Computed values

Q: What does DFT (r2SCAN) give for ordered Sn1.75Si0.25O (C2)?
A: The net spin moment is 0.00 μB per atom.

Q: What does PBEsol+U give for CrCaP2O7 (P21/c) (remark: without LO-TO splitting)?
A: The maximum zone-center phonon frequency (no LO-TO splitting) is 1237 1/cm.

Q: What does r²SCANh give for Al9Mg5YC10 (P1)?
A: The calculated direct band gap is 2.47 eV, the calculated fundamental gap including spin–orbit effects is 2.36 eV, the ρ is 3.21 g/cm³ and the energy relative to competing phases is 40 meV per atom.

Task: estimate the the Boltzmann equation for a metal (on r²SCAN's electron-phonon coupling, with PBEsol's spin-orbit correction) result for W3Ta2Sb2 (I4/mmm) (spin-orbit: if heavy).
Answer: phonon-limited electrical resistivity at 300 K (r2SCAN, including any spin-orbit correction) 52.29 μΩ·cm, lowest principal resistivity ρ_min at 300 K (phonon scattering only) 37.94 μΩ·cm, ratio of the largest to the smallest principal resistivity 5.66, electron mean free path λ at 300 K (r2SCAN, with any SOC correction) 5.6 nm, Drude momentum relaxation time of electrons at 300 K in r2SCAN, with any spin-orbit coupling correction included 13.5 fs and electrical resistivity of a square nanowire 8 nm wide at 300 K (r2SCAN, with any SOC correction) 52.1 μΩ·cm

Q: What does DFT (r2SCAN) give for HgTe6 (C2) (temperature: 300, carriers: electrons, doping: 19)?
A: The n-type power factor anisotropy at 300 K (AMSET, best-axis peak over worst-axis value at the same doping) is 1.8, the zT_max (n-type, 300 K, assumed κ_lat) is 0.60, the deformation potential Ξ of the conduction band is 1.7 eV and the high-frequency dielectric constant used as input to AMSET is 25.4.

When BiPd (P63/mmc) is measured, the volume is 22.04 Å³/atom (diffraction).
Q: What does r²SCAN+rVV10 give for BiPd (P63/mmc)?
A: The atomic volume is 22.3 A^3/atom.

Experimentally, TlFeS2 (C2/m) has a volume of 23.69 Å³/atom (diffraction).
Task: estimate the DFT (r2SCAN) result for TlFeS2 (C2/m).
Answer: atomic volume 24.6 A^3/atom

Q: What does hybrid DFT (HSE06) give for Mo3Ga4BeMg3O16 (P63mc) (no spin)?
A: The calculated direct band gap is 3.15 eV and the ρ is 5.39 g/cm³.

Task: estimate the a learned potential, on a structure that the potential relaxed and DFT didn't result for TaZnS3 (Pnma).
Answer: V_MLIP (MLIP-relaxed geometry, not DFT-relaxed) 20.41 A^3/atom, MLIP formation energy (MLIP-relaxed structure, no DFT relaxation) -0.968 eV atom⁻¹ and ML-potential decomposition energy (negative if stable, structure relaxed by the potential and not by DFT) 157 meV per atom

Task: estimate the r²SCAN+rVV10 result for CsWO2F5 (Cm).
Answer: calculated direct band gap 3.07 eV

Q: What does r²SCAN, for the best-conducting or the mean polarisation give for MgPdSn (Pnma)?
A: The ħω_p of the lowest plasmon (most conductive polarisation or polarisation average) is 14.07 eV.

Q: What does r²SCAN+rVV10 give for ordered Hg0.5Cd0.25Zn0.25Se0.25S0.75 (P1)?
A: The atomic volume is 24.5 A^3/atom.

Q: What does a learned potential, Reuss's bound at 300 K, on a structure that the potential relaxed and DFT didn't give for NiMg (Fd-3m)?
A: The bulk modulus in the Reuss approximation at 300 K computed with a machine-learned force field is 76.8 GPa.

Task: estimate the r²SCAN+U result for PdCuO3 (C2/m).
Answer: rigidity modulus 61 GPa and modulus of elasticity 165 GPa

Q: What does r²SCAN+rVV10 give for Mg2HgZnTe4 (I-4)?
A: The B0 is 43 GPa.

Q: What does Boltzmann equation in PET-MAD, on a structure that the potential relaxed and DFT didn't give for TaBO4 (I41/amd) (temperature: 300)?
A: The proportion of lattice thermal conductivity due to interband phonon tunnelling at 300 K (Boltzmann transport, machine-learned interatomic potential) is 1.15 %, the MLIP-BTE ratio of four-phonon to total scattering for heat-conducting modes at T = 300 K is 3.3 %, the MFP below which phonons contribute 50% of κ_lat at 300 K (ML potential, BTE) is 178.9 nm, the κ_lat (a axis, 300 K, MLIP-BTE) is 37.28 W/mK, the bb component of the lattice thermal conductivity tensor at 300 K (BTE with MLIP force constants) is 37.28 W/mK and the κph ∥ c (300 K, BTE, ML potential) is 46.41 W/mK.

Task: estimate the r²SCAN+rVV10 result for Sn3PbSe4 (Pm).
Answer: B0 32 GPa

Task: estimate the DFT (r2SCAN) result for Mg3InB5 (P-3m1).
Answer: E_form -0.14 eV atom⁻¹

Q: What does r²SCAN, from the optical spectrum give for Cu2DyP2 (P-3m1)?
A: The free-carrier plasma energy is 4.94 eV.

Q: What does DFT (r2SCAN) give for ZrHf2O6 (Imma)?
A: The E_form is -3.74 eV atom⁻¹.

Q: What does DFT (r2SCAN) give for In2B3Se3 (P-1)?
A: The E_form is -0.36 eV atom⁻¹.

Task: estimate the DFT (r2SCAN) result for ZnLi2GeS4 (I-4) (temperature: 300).
Answer: κph ∥ c (300 K, BTE, r2SCAN) 12.78 W/mK

Task: estimate the DFT (r2SCAN) result for Ta6Al2O11 (P-3m1) (temperature: 300).
Answer: κph ∥ c (300 K, BTE, r2SCAN) 17.90 W/mK

Task: estimate the r²SCAN+U result for bismuth nickel manganese oxide (Bi2NiMnO6) (C2/c).
Answer: electron density-of-states effective mass 0.66 m₀, DOS effective mass md* for holes 2.58 m₀, minimum energy separation to the next conduction band for states near the CBM 0.55 eV, electron effective mass in the lightest direction 0.63 m₀, maximum directional electron effective mass 0.68 m₀ and energy of the lowest opposite-spin conduction state above the conduction band minimum 1.20 eV

Q: What does DFT (LDA) give for cadmium peroxide (CdO2) (Pnnm)?
A: The atomic volume is 12.1 A^3/atom.

Task: estimate the DFT (r2SCAN) result for the (1-12) surface of SiB8O8F12 (P1).
Answer: γ_surf 0.08 J/m²

Q: What does DFT (r2SCAN) give for YAsSe (Cmce)?
A: The atomic volume is 22.4 A^3/atom.

Task: estimate the DFT (r2SCAN) result for Mo4Ta2C3N3 (Pmm2).
Answer: ρ 10.93 g/cm³, energy relative to competing phases 12 meV per atom, cohesive energy per atom 6.94 eV atom⁻¹ and DOS at EF 0.13 per eV per atom

Q: What does r²SCAN+rVV10 give for Cd4SnGe2SiAs8 (P-4)?
A: The ρ is 5.49 g/cm³, the energy relative to competing phases is 6 meV per atom and the cohesive energy per atom is 3.04 eV atom⁻¹.

Task: estimate the hybrid DFT (HSE06) result for ordered K0.5Na0.5GaTe2 (C2/c).
Answer: calculated direct band gap 2.09 eV

Task: estimate the r²SCAN+U result for mullite-type Mn2BiO5.
Answer: E_form -1.81 eV atom⁻¹

Task: estimate the DFT (r2SCAN) result for Ba2Ge (Pnma).
Answer: net spin moment 0.00 μB per atom